First-principles data

| compound | symmetry | case | theory | remark | result | experiment |
|---|---|---|---|---|---|---|
| B2 RhAl | - | - | r2SCAN | - | mean atomic volume 13.3 Å³/atom | - |
| alpha-Al2O3 | R-3c | - | vdW-DF-cx | - | effective isotropic shear modulus μ 154 GPa; polycrystalline Young's modulus E 382 GPa; ν_iso 0.236; elastic stiffness constant C11 467 GPa; elastic stiffness constant C12 154 GPa; elastic stiffness constant C13 116 GPa | shear modulus = 163 GPa (trigonal, polycrystal, 293 K), Young's modulus = 380 GPa (corundum, synthetic), Poisson's ratio = 0.25 (ruby), C11 = 496 GPa (α, single crystal), C12 = 158 GPa (sapphire, single crystal), C13 = 113 GPa (corundum, single crystal, 298 K) |
| wolframite InTaO4 | P2/c | - | BEEF-vdW | - | elastic stiffness constant C33 278 GPa; elastic stiffness constant C44 73.0 GPa; elastic stiffness constant C66 59.2 GPa | - |
| AgGaTe2 | I-42d | - | r2SCAN0 | - | formation enthalpy -0.45 eV atom⁻¹ | formation enthalpy = -119.6 kJ/mol (298 K, EMF) |
| CsYCdSe3 | Cmcm | - | HSE06+D3 | - | lattice constant a 4.194 Å; unit cell dimension b 15.525 Å; cell parameter along the c axis 10.953 Å | a = 4.239, b = 15.819, c = 11.064 Å (153 K, diffraction, on the paper's own axes) |
| WAl4 | Cm | - | r2SCAN | - | lattice constant a 5.242 Å; unit cell dimension b 17.690 Å; cell parameter along the c axis 5.201 Å; β 99.76 deg | - |
| sulvanite (Cu3VS4) | - | - | PBE0 | without LO-TO splitting | highest Γ-point phonon frequency 465 cm^-1 | - |
| inverse spinel NiFe2O4 | Imma | - | revPBE+D3 | D3 may have made this false | effective isotropic shear modulus μ 59.5 GPa; polycrystalline Young's modulus E 161 GPa; ν_iso 0.353 | NiFe2O4 (Fd-3m): Young's modulus = 180 GPa, Poisson's ratio = 0.327 (polycrystal, 298 K); NiFe2O4 (trevorite, Fd-3m): shear modulus = 71.3 GPa (ultrasonic) |
| rhombohedral Bi2Te3 | R-3m | - | HSEsol | - | lattice constant a 4.351 Å; cell parameter along the c axis 30.964 Å | a = 4.389, c = 30.483 Å (rhombohedral layered, single crystal, hexagonal setting, X-ray diffraction) |
| rhombohedral PrAlO3 | - | - | PBE | - | lattice constant a 5.403 Å; cell parameter along the c axis 13.087 Å | a = 5.334, c = 12.97 Å (rhombohedral, hexagonal cell) |
| Pb5S2I6 | C2/m | - | HSE06 | - | calculated electronic band gap 2.56 eV | optical gap = 2.0 eV (approximate value, reflection spectra) |
| HfAu | P4/nmm | - | revPBE+D3 | - | lattice constant a 3.458 Å; cell parameter along the c axis 6.295 Å | a = 3.46 Å (TiCu type (B11)) |
| LiN3 | C2/m | - | HSE06 | - | calculated electronic band gap 5.06 eV | - |
| Ti2Ag | I4/mmm | - | PBEsol | - | mean atomic volume 16.6 Å³/atom | - |
| brownmillerite Sr2Co2O5 | Ima2 | - | r2SCANh | - | formation enthalpy -2.18 eV atom⁻¹ | - |
| iridarsenite (IrAs2) | P2_1/c | - | AM05 | - | formation enthalpy -0.49 eV atom⁻¹ | - |
| Zn2MoO4(TeO3) | P21 | - | rev-vdW-DF2 | - | mean atomic volume 14.3 Å³/atom | volume = 14.14 Å³/atom (293 K, diffraction) |
| Sc2Al | P6_3/mmc | - | optB88-vdW | - | mean atomic volume 21.0 Å³/atom | - |
| orthorhombic GeS | - | - | PET-MAD (a learned potential that was trained on r2SCAN), at its own relaxed structure and not DFT's | - | formation enthalpy -0.24 eV atom⁻¹ | formation enthalpy = -69 kJ/mol (298 K) |
| perovskite RbMnF3 | Pm-3m | r2SCAN+D3 geometry | HSE06 | on the structure from r²SCAN+D3, of the electrons alone, at long wavelengths | n 1.51; birefringence Δn 0.000 | refractive index = 1.459 |
| rhombohedral Sm | - | - | HSEsol | perhaps far from converged in the k-mesh | ΘD 180 K | Debye temperature = 147 K (calorimetric) |
| Re2C | P6_3/mmc | - | r2SCAN | - | bulk modulus 428 GPa | bulk modulus = 375 GPa (single crystal, single-crystal XRD under compression) |
| tetragonal ZrO2 | - | - | B3LYP | - | calculated electronic band gap 6.00 eV | band gap = 5.8 eV (tetragonal) |
| gamma-Ge3N4 | Fd-3m | - | r2SCANh | - | formation enthalpy -0.06 eV atom⁻¹ | Ge3N4 (phase not stated): formation enthalpy = -65.3 kJ/mol (298 K) |
| Ni | Fm-3m | - | r2SCAN0 | in its own antiferromagnetic order | magnetization M 0.00 Bohr magnetons per atom | saturation moment per atom = 0.6 μB (fcc) |
| BaSn5 | P6/mmm | - | vdW-DF2 | - | formation enthalpy -0.20 eV atom⁻¹ | - |
| Ba2YGaTe5 | Cmc2_1 | - | HSEsol | - | calculated electronic band gap 1.03 eV | band gap = 1.08 eV (powder, diffuse reflectance) |
| Sr2CaWO6 | P21/c | - | r2SCANh | - | calculated minimum direct energy gap 4.50 eV | optical gap = 3.6 eV (at room temperature, from the onset of optical absorption) |
| 3C-SiC | - | - | HSEsol | - | ε∞ 6.39 | electronic permittivity = 6.52 (3C, index squared extrapolated to zero photon energy, refractive index extrapolation) |
| K2ReH9 | P-62m | geometry: r2SCAN | TASK | - | calculated minimum direct energy gap 6.98 eV | - |
| lawrencite (FeCl2) | - | - | B3LYP | - | magnetization M 1.33 Bohr magnetons per atom | saturation moment per atom = 1.467 μB (single crystal, in a saturating field, 4.2 K, saturation magnetisation above the metamagnetic transition) |
| LuFe2O4 | R-3m | - | BEEF-vdW | - | mean atomic volume 12.5 Å³/atom | volume = 12.34 Å³/atom (diffraction) |